- (31-1) Ta18PdGe11 surface (C2, #5): r2SCAN meta-GGA surface energy 1.9 J m-2
- Sm3GaS6 (Pnnm): r2SCAN meta-GGA formation energy per atom -2.0 eV/atom
- Sc6SiS5 (C2/m, #12): r2SCAN meta-GGA formation energy per atom -1.9 eV/atom
- Mn5O8 (C2/m, #12): r2SCAN+U volume magnetization μ0M 0.00 T, FM stabilisation energy against the most favourable competing order -1 meV per magnetic atom
- δ′-niobium mononitride (P63/mmc, #194): GGA-PBEsol density 8.51 g/cm^3, energy relative to the most stable decomposition products 12 meV/atom, density of states at the Fermi level 0.20 per eV per atom [experimental value: NbN (NaCl type, Fm-3m): density = 8.4 g/cm³]
- chalcopyrite-type zinc tin phosphide: the study of doping limits (r2SCAN, against HSE06's band edges) EC − EF at the n-type doping limit 0.193 eV, p-type pinning energy relative to the VBM 0.00 eV
- Lu12Ta3WO28 (P1, #1): r2SCAN meta-GGA volume 13 Å3/atom
- In7AlSi8O28 (C2, #5): r2SCANh calculated Eg^SOC 4.68 eV, density 4.91 g/cm^3, energy relative to the most stable decomposition products 14 meV/atom
- BaZnGeS4 (I222, #23): an estimate of Ce³⁺'s light (r2SCAN+U ΔSCF and a learned potential's force constants, scaled to measurement) predicted energy of the 5d–4f luminescence of Ce³⁺ 3.02 eV
- Pd7SnP2 (I4/mmm, #139), point defect He(i): r2SCAN meta-GGA (remark: in a cell of 20 atoms) He binding energy (one added atom) -1.32 eV, volume occupied by a single inserted He atom 5.9 Å^3
- SrZnZr7O16 (P1, #1): r2SCAN0 net spin moment 0.0 μB per atom
- Zn2Sn3O8 (P63mc, #186): r2SCAN meta-GGA formation energy per atom -1.7 eV/atom
- Zn3Ta2O8 (C2/c, #15): DD-r2SCANH with spin-orbit coupling calculated bandgap energy 6.5 eV [experimental value: band gap = 4.5 eV (powder, UV-Vis diffuse reflectance)]
- Mg4In2N (I41/amd, #141): r2SCAN meta-GGA elastic shear modulus 50 GPa, E 119 GPa
- InSbSe (Pbam), temperature: 300, doping: 20: r2SCAN with spin-orbit coupling transport effective mass of electrons for n = 10²⁰ cm⁻³ at 300 K 0.24 m_0, doping-optimized n-type power factor at 300 K for a 10 fs scattering time 2.6 μW/(cm K²), best-axis power factor S²σ at optimal electron doping at 300 K for a relaxation time of 10 fs 3.3 μW/(cm K²), hole m*_cond at p = 10²⁰ cm⁻³ and 300 K 0.71 m_0, (S²σ)_max for hole doping (CRTA, τ = 10 fs, T = 300 K) 6.5 μW/(cm K²), maximum p-type power factor along the best axis at 300 K (τ = 10 fs) 9.6 μW/(cm K²)
- Mo5C2 (C2/c, #15): r2SCAN meta-GGA elastic shear modulus 127 GPa, E 334 GPa
- Sc3Hf5N8 (R-3m, #166): r2SCAN meta-GGA elastic shear modulus 187 GPa, E 451 GPa
- NbSe2 (P63/mmc): vdW-DF3-opt2 formation energy per atom -0.9 eV/atom
- Na2ZnGeO4 (Pc, #7): an optimally tuned hybrid with spin-orbit coupling calculated bandgap energy 6.1 eV
- Be31NiO32 (Fmm2): r2SCAN meta-GGA volume 7 Å3/atom
- CuMg2AlSe4 (I-42m, #121): r2SCAN+rVV10 net spin moment 0.0 μB per atom
- CaHfRh4Si4 (P4/mmm, #123): r2SCAN meta-GGA bulk modulus B 166 GPa
- NbMoNi6 (Pmm2, #25): r2SCAN meta-GGA volume 12 Å3/atom
- Ba(BF4)F (Pmn21, #31), compare: mixture: RPBE against the same mixture relaxed again RPBE formation energy with respect to the mixture of competing phases 8 meV/atom